Computed values

When ClCuLaN (space group R3m) is calculated with PET-OMat-S (machine-learned potential), the average volume per atom is 23.3 Å3/atom. When Al (space group Fm$\bar{3}$m) is calculated with PBE, the average volume per atom is 16.6 Å3/atom. When it is measured, the volume is 16.41 Å³/atom (diffraction). We ran PBE on Cu$_{6}$FeHfSb$_{4}$ (space group I4mm) and found that its average volume per atom is 17.7 Å3/atom. We ran MACE-MPA-0 (machine-learned potential) on Co$_{3}$Ni$_{2}$Si$_{10}$ (space group Immm) and found that its average volume per atom is 13.1 Å3/atom. When Pb$_{6}$SSe$_{2}$Te$_{3}$ (space group Cm) is calculated with PBEsol, the average volume per atom is 30.3 Å3/atom. When GeNiPtSi (space group P2$_{1}$/m) is calculated with r2SCAN, the average volume per atom is 14.3 Å3/atom. We ran PBEsol on Ag3NbTeS3 (space group R3m) and found that its average volume per atom is 26.9 Å3/atom. When Sc2AlGaN4 (space group Cm) is calculated with PET-MAD-S 1.6 (machine-learned potential), the average volume per atom is 10.1 Å3/atom. When HO$_{2}$Y (space group Pmn2$_{1}$) is calculated with PBE, the average volume per atom is 11.7 Å3/atom. We ran PET-OMat-S (machine-learned potential) on HfNiGeSi (space group P21/m) and found that its average volume per atom is 16.6 Å3/atom. We ran CHGNet 0.3.0 (machine-learned potential) on N$_{2}$OSi$_{2}$ (space group Cmc2$_{1}$) and found that its average volume per atom is 12.2 Å3/atom. Experimentally, it has a volume of 11.81 Å³/atom (diffraction). We ran PBEsol on double perovskite Cs2AgInBr6 (space group Fm-3m) and found that its average volume per atom is 32.5 Å3/atom.